First-principles data

With DFT (PBEsol), we obtain for orthorhombic MgHg2S3 (#71) (at the lattice parameters of MgCd2S3) a lowest optical phonon frequency at Γ (imaginary shown as negative) of 49.38 cm^-1.

With MACE-MPA-0 (machine-learned potential), we obtain for CsCl-type LuZn a V/N of 21.2 A^3/atom. Measurements on it find a volume of 21.27 Å³/atom (diffraction).

Calculations on tetragonal Ga4BAs5 (#119) with r²SCAN+D4 yield a V/N of 20.6 A^3/atom.

Calculations on BaCd3Te4 (Cmmm) with PET-MAD-S 1.6 (machine-learned potential) yield a lowest optical phonon frequency at Γ (imaginary shown as negative) of -50.04 cm^-1.

With DFT (PBEsol), we obtain for monoclinic Na3Ti2CoO6 (#12) a V/N of 10.4 A^3/atom.

Calculations on Sr4Sb2O (I4mm) (-1% uniaxial strain along [001]) with DFT (PBEsol) (remark: without LO-TO splitting) yield a top zone-centre optical mode of 294 cm^-1.

With DFT (PBEsol), we obtain for tetragonal Sc2HfMn (#123) a theoretical density of 7.088 g/cc, an average distance from each atom to its closest neighbor of 2.822 Å, a unit-cell edge length a of 3.143 Å, a unit cell dimension c of 7.666 Å and a mean bond length between the Mn site and its 12 nearest neighbours of 2.857 Å.

Calculations on orthorhombic SnGeSi (#44) with DFT (PBEsol) yield a D(E) averaged from about 0.2 eV below to about 0.2 eV above EF of 0.461 states/eV per atom and a mean carrier speed at the Fermi energy of 11.81 10⁵ m/s.

With DFT (PBEsol), we obtain for rhombohedral Li2YO6I (#148) (under 12 GPa pressure) (remark: without LO-TO splitting) a top zone-centre optical mode of 794 cm^-1.

With DFT (PBEsol), we obtain for tetragonal SrCaLa4In2N2 (#139) (+3.6% uniaxial deformation along [110]) an energy relative to the unstrained structure of 10.59 meV atom⁻¹ and a uniaxial tensile stress (negative in compression) of 3.577 GPa.

With DFT (PBEsol), we obtain for tetragonal yttrium diselenide (#129) a D(E) averaged from about 0.4 eV below to about 0.4 eV above EF of 0.163 states/eV per atom.

With HSE12, we obtain for monoclinic MgPt2Si2 (#12) (remark: without LO-TO splitting) a top zone-centre optical mode of 438 cm^-1.

With HSE06 hybrid DFT, we obtain for tetragonal hafnium oxide (#137) (biaxially strained by -3.6% in the (001) plane) a theoretical minimum vertical band gap of 6.463 eV. Experiment gives unstrained HfO2 (monoclinic, P21/c) a smallest direct gap of 5.61 eV (powder, 300 K, diffuse reflectance).

Calculations on orthorhombic RhB2 (#59) with DFT (PBEsol) yield an E_form of -0.14 eV atom⁻¹.

Calculations on monoclinic Sn5PbS2Se4 (#12) with r2SCAN meta-GGA (remark: doubtful: the cell and its end members may not have kept one structure) yield an excess enthalpy over a mechanical mixture of Immm Pb3SSe2 and Immm Sn3SSe2 of 1.903 meV atom⁻¹.

Calculations on rhombohedral In2PbBr6 (#146) with PET-OMat-S+D3(BJ) (machine-learned potential) yield an E_form of -1.02 eV atom⁻¹.

Calculations on orthorhombic RbH2SI (#51) with r2SCAN meta-GGA yield a ⟨ε∞⟩ of 2.489 and a directionally averaged long-wavelength refractive index of 1.578.

Calculations on rhombohedral CsNa2P (#166) (at the lattice parameters of CsNa2As) with SCAN0 yield a theoretical minimum vertical band gap of 1.577 eV.

Calculations on MgAgNiAl (F-43m) with r2SCAN meta-GGA yield a λe-ph of 0.288 and a mean free path of electrons at room temperature of 16.03 nm.

Calculations on rhombohedral In4AlAs4Sb (#160) with vdW-DF3-opt1 yield an E_form of -0.19 eV atom⁻¹.

With TM, we obtain for orthorhombic FeCoB (#46) a D(E) averaged from about 0.4 eV below to about 0.4 eV above EF of 0.685 states/eV per atom, a spin polarisation in the vicinity of the Fermi level of -33.89 %, a largest on-site spin moment of 2.175 μ_B and an excess enthalpy over a mechanical mixture of I4/mcm Fe2B and I4/mcm Co2B of -15.50 meV atom⁻¹.

With MACE-MPA-0 (machine-learned potential), we obtain for YNbS4 (C2/c) a lowest optical phonon frequency at Γ (imaginary shown as negative) of 57.33 cm^-1.

With HSE06 hybrid DFT, we obtain for wurtzite-stannite copper cadmium germanium sulfide a max. Γ phonon freq. (computed cell) of 401.6 cm^-1.

With DFT (PBEsol), we obtain for trigonal Rb2NaTa3O9 (#164) a theoretical band gap Eg of 2.11 eV.